We ran HSE06+D3(BJ) on trigonal Ti$_{2}$SnSSe$_{5}$ (space group P3m1, No. 156) (with the lattice vectors of Hf$_{2}$SnSSe$_{5}$) and found that its calculated direct gap E$_{g}$,dir is 0.706 eV.
When AsGaO2S (space group P4mm) is calculated with r2SCAN+D3(BJ), the cell volume per atom is 14.1 A^3/atom.
When monoclinic H$_{2}$SO$_{4}$ (space group C2/c, No. 15) (at p = 6 GPa) is calculated with r2SCAN+D3(BJ), the cell volume per atom is 8.6 A^3/atom. As measured, H2SO4 (C2/c) at ambient pressure has a volume of 11.15 Å³/atom (diffraction).
When CdI2-type SnSe$_{2}$ (+3% biaxial strain in (0001), no Poisson relaxation) is calculated with HSE12s, the calculated bandgap is 1.22 eV. Experiment gives unstrained SnSe2 (P-3m1) a band gap of 1.05 eV (approximate value).
We ran DFT-HSE06 on tetragonal Zr$_{3}$Sc$_{2}$Zn (space group P4/mmm, No. 123) and found that its elastic tensor component C$_{33}$ is 106.5 GPa, its elastic tensor component C$_{44}$ is 51.82 GPa, its ν$_{H}$ is 0.303, its aggregate compressional wave velocity V$_{P}$ is 4.926 km/s, its S-wave velocity of the polycrystalline material is 2.616 km/s and its θ$_{D}$^el is 309.8 K.
We ran DFT-r2SCAN on Mo4W (space group P-1) and found that its mean density of states in a window of roughly ±0.4 eV centred on E$_{F}$ is 0.583 states/eV per atom and its highest phonon frequency at q = 0 for the cell used in the calculation is 269.9 cm⁻¹.
When orthorhombic ordered In$_{0.6}$Ga$_{0.4}$As (space group Imm2, No. 44) is calculated with DFT-PBEsol, the Voigt–Reuss–Hill shear modulus is 31.59 GPa, the Hill-averaged Young's modulus is 80.64 GPa, the ν$_{H}$ is 0.276, the empirically estimated Vickers hardness is 4.770 GPa, the aggregate compressional wave velocity V$_{P}$ is 4.307 km/s and the S-wave velocity of the polycrystalline material is 2.394 km/s.
We ran DFT (LDA) on cubic NaAg$_{3}$TiSe$_{4}$ (space group P$\bar{4}$3m, No. 215) (remark: without LO-TO splitting) and found that its highest-frequency Γ mode without LO–TO splitting is 315 cm⁻¹.